Computed values

## Hf2N2S (P-3m1)
HSE06@PBE results
theoretical band gap E_g: 1.9 eV

## rock salt YSb, under an applied pressure of 4.5 GPa
PBE results
theoretical band gap E_g: 0.0 eV

## fluorite-type PtGa2 (Fm-3m)
PET-OMat-S (machine-learned potential) results
atomic volume: 18 Å3/atom
measured: volume 17.21 Å³/atom (diffraction)

## Mg3Cd5 (P3m1), -3% uniaxial strain along [1-100]
PBE results
remark: doubtful: the k-mesh, or the interpolation on it, may be too coarse
density of electronic states g(E) within roughly 0.2 eV on either side of the Fermi level: 0.318 states/eV per atom

## tetragonal Ba2RuSnO6 (P4/mmm)
PBEsol results
atomic volume: 13 Å3/atom

## ZrPtS4 (P2/m), +1.5% biaxial strain in the (100) plane
vdW-DF2 results
electron band mass: 0.47 m₀

## AuZr2 (I4/mmm)
PBE results
mass density: 9.873 g/cc
⟨d_NN⟩: 2.996 Å
unit-cell parameter a: 3.305 Å
lattice constant c: 11.68 Å
average distance from the Au site to its 12 nearest neighbors: 3.099 Å
measured: a = 3.28, c = 11.6 Å (C11b)

## hexagonal Hg2AsF (P-6m2), (0001) in-plane biaxial strain of +1.5%
PBE results
remark: doubtful
strain-induced change in total energy: 3.088 meV per atom

## CuScO2 (P4/mmm)
PBE results
mass density: 5.437 g/cc
⟨d_NN⟩: 2.055 Å
unit-cell parameter a: 3.875 Å
lattice constant c: 2.858 Å
average distance from the Sc site to its 4 nearest neighbors: 2.407 Å

## hexagonal WC (P63mc), (0001) in-plane biaxial strain of +3.6%
LDA results
strain along the (0001) plane normal: -2.546 %

## NiTe, ultrathin sheet
PBEsol results
⟨d_NN⟩: 2.482 Å
vertical distance between the top and bottom atoms: 3.586 Å
unit-cell parameter a: 3.212 Å
b lattice parameter: 3.805 Å
average distance from the Ni site to its 8 nearest neighbors: 2.521 Å

## trigonal Li2F (P-3m1), under uniaxial strain of +1.6% in the [11-20] direction, other dimensions fixed
PBEsol results
remark: doubtful
density of electronic states g(E) within roughly 0.2 eV on either side of the Fermi level: 0.137 states/eV per atom

## monoclinic NaMnO2 (C2/m), lattice fixed to that of NaNiO2
r2SCAN results
maximum atom-resolved spin moment: 3.692 Bohr magnetons
measured: unstrained NaMnO2 (C2/m): ordered moment 2.92 μB (for Mn)

## monoclinic ordered ZnSe0.5Te0.5 (Pm)
HSE06@PBE results
theoretical lowest direct band-gap energy E_dir: 1.869 eV
measured: ZnSe0.5Te0.5 (alloy, F-43m): band gap 2.12 eV

## Cu2GaInO4 (P-3m1)
MS2 results
theoretical lowest direct band-gap energy E_dir: 1.403 eV

## HfV (P-6m2), at 20 GPa
LDA (VWN) results
net magnetization: 0.0 μ_B/atom

## orthorhombic ordered Ge0.4Sn0.6O2 (Cmmm)
MACE-MPA-0 (machine-learned potential) results
formation energy from the elements: -1.8 eV per atom

## trigonal PtBi2 (P-3m1), C2/m before relaxation
r2SCAN results
remark: doubtful: it includes the strain energy of another functional's geometry
relative energy vs. the Pa-3 polymorph: 49.89 meV per atom

## monoclinic Li4TiCO6 (C2), (001) in-plane biaxial strain of -3%
LDA results
theoretical lowest direct band-gap energy E_dir: 4.300 eV

## R8 Si (R-3)
PBEsol results
remark: doubtful
G_H: 61.20 GPa
Young's modulus E in the Hill approximation: 148.4 GPa
ν_VRH: 0.213
Vickers hardness H_V from an empirical formula: 9.241 GPa
isotropic aggregate V_P: 7.987 km s⁻¹
transverse wave speed c_T in a polycrystalline solid: 4.825 km s⁻¹
measured: Si (Fd-3m): shear modulus 65 GPa, Poisson's ratio 0.23 (substrate, approximate), longitudinal speed of sound 9050 m/s (average value), transverse speed of sound 5.41 km/s; Si (diamond, Fd-3m): Knoop hardness 1150 kgf/mm² (300 K); Si (phase not stated): Young's modulus 160 GPa (membrane material)

## rhombohedral ordered Mg0.5Zn0.5O (R-3m), +2.4% [11-20]/[1-100] shear strain
PBE results
electron band mass: 0.27 m₀

## trigonal ordered HfS1.2Se0.8 (P-3m1), P-3m1-ordered, unlike-pair fraction 40%
PBE+D3(BJ) results
atomic volume: 23 Å3/atom

## tetragonal ScGaO3 (I4/mcm)
PBE results
formation energy from the elements: -2.3 eV per atom

## L10 PtZn
PBEsol results
atomic volume: 14 Å3/atom
measured: volume 14.40 Å³/atom (diffraction)